Calculated properties

Crystal & Space group & Case & Theory & Remark & Result & experiment \\
\hline
Ru2B3 & P63/mmc & C substituting for B (3-fold site), 16.7% C & DFT (PBE) & - & electronic DOS in a window of about ±0.4 eV centered on the Fermi energy 0.491 states/eV per atom & - \\
A15 Ta$_{3}$Ge & - & neutral Ge vacancy defect, Ta-rich environment, 32 atoms per supercell & r2SCAN meta-GGA & - & defect formation enthalpy ΔH$_{f}$ 3.89 eV & - \\
hexagonal NbRuB & P$\bar{6}$2m & - & DFT-LDA & - & electronic DOS in a window of about ±0.4 eV centered on the Fermi energy 0.576 states/eV per atom & - \\
trigonal Sc$_{2}$Ge$_{2}$Te$_{5}$ & P$\bar{3}$m1 & - & rev-vdW-DF2 & - & unit-cell parameter a 4.170 angstrom; lattice constant c 17.06 angstrom & - \\
TiNiSi & F-43m & - & DFT (PBEsol) & - & atomic volume 14.0 Å³/atom & TiNiSi (Pnma): volume 13.19 Å³/atom (diffraction) \\
orthorhombic FeAlF$_{5}$ & Immm & (100) surface plane, 3.6 Å thick film & DFT (PBEsol) & - & mean NN distance 1.797 angstrom; geometric slab thickness excluding atomic radii 2.339 angstrom; minimum nearest-neighbour distance 1.687 angstrom & - \\
tetragonal VRuN & I$\bar{4}$m2 & (100) surface plane, 6.1 Å thick film & DFT (PBE) & - & mean NN distance 2.024 angstrom; geometric slab thickness excluding atomic radii 4.325 angstrom; minimum nearest-neighbour distance 1.892 angstrom & - \\
monoclinic Ga$_{5}$AlPAs$_{5}$ & Pm & Zn at the Ga position (site 1 of 5), substitution level 1/10 & PET-OMat-S (machine-learned potential) & - & ΔE$_{sub}$ 0.49 eV & - \\
Ga4ScAlN6 & Cm & - & DFT (PBE) & - & low-frequency dielectric constant 11.2 & - \\
orthorhombic CoMg$_{4}$O$_{5}$ & Immm & - & DFT (PBE) & doubtful & electronic DOS in a window of about ±0.4 eV centered on the Fermi energy 0.296 states/eV per atom; near-E$_{F}$ spin polarization -81.16 % & - \\
trigonal NiZnInSb & P3m1 & (11$\bar{2}$0) surface plane, 8.5 Å thick film & DFT (PBE) & - & WF 4.40 eV & - \\
hexagonal TiMoN$_{2}$ & P$\bar{6}$m2 & (11$\bar{2}$0) surface plane, 8.5 Å thick film & DFT (PBEsol) & - & E$_{surf}$ 2.91 J/m^2 & - \\
anatase HfO$_{2}$ & - & neutral Hf vacancy defect, Hf-rich environment, 30 atoms per supercell & DFT (PBE) & doubtful: it includes the strain energy of another functional's geometry & defect formation enthalpy ΔH$_{f}$ 17.85 eV & - \\
cubic CoAg$_{3}$ & Pm$\bar{3}$m & - & DFT (PBE) & not the ground state & B$_{0}$ 97 GPa & - \\
millerite (NiS) & R3m & neutral native Ni interstitial, simulation box of 30 atoms & DFT (PBE) & - & electronic DOS in a window of about ±0.4 eV centered on the Fermi energy 0.526 states/eV per atom & - \\
orthorhombic Zr$_{2}$GaBi & Amm2 & - & DFT (PBE) & doubtful: it includes the strain energy of another functional's geometry & heat of formation -0.33 eV per atom & - \\